DFT results

[DFT (r2SCAN)] ZnAl8 (I4/mmm): plasma frequency = 10.65 eV, root mean square (RMS) electron velocity on the Fermi surface = 14.6 ×10⁵ m/s, ρλ = 6.68 ×10⁻¹⁶ Ω m², minimum plasma frequency = 10.51 eV, largest principal plasma frequency = 10.92 eV, ρ × λ (best axis) = 6.31 ×10⁻¹⁶ Ω m²
[DFT (r2SCAN)] orthorhombic BaGa2Ge2Sr2 (Immm, #71): plasma frequency = 2.34 eV, root mean square (RMS) electron velocity on the Fermi surface = 4.71 ×10⁵ m/s, ρλ = 43.4 ×10⁻¹⁶ Ω m², minimum plasma frequency = 0.88 eV, largest principal plasma frequency = 3.10 eV, ρ × λ (best axis) = 24.4 ×10⁻¹⁶ Ω m²
[DFT (r2SCAN)] monoclinic Hf3IrSi3 (C2/m, #12): worst-axis ρ0λ = 27.9 ×10⁻¹⁶ Ω m²
[r2SCAN+rVV10] monoclinic Cu2Na2PuTe4 (C2/m, #12): max. atomic-sphere spin moment ms = 4.72 Bohr magnetons
[DFT (r2SCAN)] monoclinic Co6NiPt (C2/m, #12): slope of ln(magnetic moment) vs. ln(volume) = 0.46, inverse volume compressibility = 210 GPa
[DFT (r2SCAN)] orthorhombic InRhZn (Cmcm, #63): formation energy per atom = -0.40 eV atom⁻¹
[r2SCAN+rVV10] rhombohedral RaSrTe2 (R-3m, #166): average Bader charge of Ra = 1.43 e, average Bader charge of Sr = 1.50 e, average Bader charge of Te = -1.46 e
[r2SCAN+rVV10] C16H18Br2N2Zn (P21/m): electron band mass = 5.30 m_0
[hybrid DFT (HSE06)] tetragonal MgMoO6Sr2: calculated VBM–CBM gap = 3.54 eV [observed: band gap 2.7 eV (powder, diffuse reflectance)]
[DFT (r2SCAN)] orthorhombic Fe10TiY (Pmmm, #47): plasma frequency = 4.04 eV, root mean square (RMS) electron velocity on the Fermi surface = 3.99 ×10⁵ m/s, ρλ = 14.5 ×10⁻¹⁶ Ω m², minimum plasma frequency = 3.65 eV, largest principal plasma frequency = 4.42 eV, ρ × λ (best axis) = 11.6 ×10⁻¹⁶ Ω m²
[DFT (r2SCAN)] cubic Al16Rh7Zr6 (Fm-3m, #225): principal EFG component Vzz at the Zr site = 9.10 ×10²¹ V/m², quadrupole asymmetry parameter for zirconium = 0.00, Zr quadrupolar coupling magnitude = 38.7 MHz, max. NQR freq. (Zr) = 11.6 MHz
[DFT (r2SCAN)] C15 Fe2Zr: shortest Fe–Fe distance = 2.51 Å, dNN(Zr–Fe) = 2.94 Å
[r2SCAN+rVV10] monoclinic Br8NbRbTl2 (P2/m, #10): Rb 4p electron count per atom (filled states) = 6.0, Rb 4p-band center vs. VBM (occupied states) = -10.18 eV, Tl 6s electron count per atom (filled states) = 1.9, Tl 6s-band center vs. VBM (occupied states) = -3.83 eV, Tl 6p electron count per atom (filled states) = 0.9, Nb 4d electron count per atom (filled states) = 3.6
[DFT (r2SCAN)] hexagonal C2SnTeZr4 (P-6m2, #187): average Bader volume of Zr = 14.0 Å3, average Bader volume of Sn = 30.3 Å3, average Bader volume of C = 15.6 Å3, average Bader volume of Te = 28.1 Å3
[DFT (r2SCAN)] monoclinic GePdSc2 (P2_1/m, #11): bulk modulus B0 = 102 GPa
[DFT (r2SCAN)] rhombohedral Dy (R-3m, #166): optical absorption per unit volume of a small spherical particle in water between 400 and 700 nm = 17 μm²/μm³, optical absorption per unit volume of a small spherical particle in water between 700 and 1350 nm = 5.1 μm²/μm³